{"compound": "K4CuAs2", "space_group": "R-3m", "method": "PET-OMat-S (machine-learned potential)", "remark": "without LO-TO splitting", "maximum zone-center phonon frequency (no LO-TO splitting) [cm⁻¹]": 308}
{"compound": "NaS2Yb", "space_group": "R-3m, rhombohedral", "method": "HSE06", "remark": "4f levels left out", "theoretical lowest direct band-gap energy E_dir [eV]": 4.311}
{"compound": "GeSi2O6", "space_group": "C2", "system": "+3% biaxial strain in the (001) plane", "method": "PBE", "CBM effective mass [m_0]": 0.54}
{"compound": "PTO", "space_group": "Pm-3m, cubic", "system": "in the PbHfO3 lattice", "experiment": "unstrained PbTiO3 (P4mm): Young's modulus 81 GPa (298 K); unstrained PbTiO3 (cubic paraelectric, Pm-3m): C11 234 GPa (783 K), C44 62 GPa (783 K)", "method": "PBE", "modulus of rigidity (Hill average) [GPa]": 55.62, "Young's modulus (Voigt–Reuss–Hill average) [GPa]": 137.8, "single-crystal elastic constant C11 [GPa]": 133.7, "single-crystal elastic constant C12 [GPa]": 65.29, "single-crystal elastic constant C44 [GPa]": 77.06}
{"compound": "SnHfO4", "space_group": "P21/c", "method": "PBE", "mean atomic volume [A^3/atom]": 12.7}
{"compound": "NaLaFeTaO6", "space_group": "F-43m", "method": "RPBE", "average DOS within approximately ±0.2 eV of the Fermi level [states/eV per atom]": 0.388, "spin polarisation in the vicinity of the Fermi level [%]": -100, "highest spin moment of any atom [μ_B]": 0.906}
{"compound": "FeO", "space_group": "Fm-3m", "system": "+0.8% biaxial strain in the (111) plane", "experiment": "FeO (Fm-3m): ordered moment 4.03 μB (for Fe, for the composition Fe₀.₉₉O, at 8 K, by neutron diffraction, on a powder)", "method": "PBEsol", "average DOS within approximately ±0.2 eV of the Fermi level [states/eV per atom]": 0.603, "mean Fermi speed [10⁵ m/s]": 3.191, "spin polarisation in the vicinity of the Fermi level [%]": -99.48, "highest spin moment of any atom [μ_B]": 3.542, "strain energy per atom [meV atom⁻¹]": 0.723, "mean in-plane stress σ∥ (positive = tensile) [GPa]": 1.454}
{"compound": "AlAs4Ga2In", "space_group": "Cm, monoclinic", "method": "PBE", "volumetric mass density [g cm⁻³]": 4.809, "mean nearest-neighbour distance [Å]": 2.503, "a-axis length [Å]": 13.72, "lattice constant b [Å]": 4.136, "lattice parameter c [Å]": 7.178, "lattice parameter β (conventional cell) [deg]": 99.97}
{"compound": "CSiTa2", "space_group": "P4/mmm, tetragonal", "method": "PBEsol", "average DOS within approximately ±0.2 eV of the Fermi level [states/eV per atom]": 0.454, "mean Fermi speed [10⁵ m/s]": 6.801}
{"compound": "CoRuSi4", "space_group": "R-3m, rhombohedral", "method": "PBE", "ΔEf [eV/atom]": -0.36}
{"compound": "La2GaAlSe6", "space_group": "C2/m", "method": "MACE-MPA-0 (machine-learned potential)", "remark": "doubtful: it relaxed to a cell whose proportions differ from the given one's by over 8%", "ΔEf [eV/atom]": -1.21}
{"compound": "Bi2PbSe4", "system": "nanosheet, +3% in-plane uniaxial strain perpendicular to the shortest lattice vector", "method": "HSE06@PBE", "ionization potential [eV]": 6.27}
{"compound": "C2GePb3", "space_group": "C2221, orthorhombic", "method": "MACE-MPA-0 (machine-learned potential)", "min. optical phonon freq. at Γ (imag. as negative) [cm⁻¹]": 49.94}
{"compound": "BiSbSe3", "space_group": "R3m, rhombohedral", "method": "LDA", "mean atomic volume [A^3/atom]": 25.3}
{"compound": "ordered Hg0.25Zn0.75S", "space_group": "P3m1, trigonal", "system": "biaxial ε∥ = +1.5%, (0001) plane", "method": "LDA", "theoretical lowest direct band-gap energy E_dir [eV]": 0.622}
{"compound": "AsIn8N7", "space_group": "Cm, monoclinic", "system": "+2% biaxial (100) strain at constant perpendicular cell length", "method": "PBE", "average DOS within approximately ±0.4 eV of the Fermi level [states/eV per atom]": 0.059, "strain energy per atom [meV atom⁻¹]": 9.714, "mean in-plane stress σ∥ (positive = tensile) [GPa]": 4.406}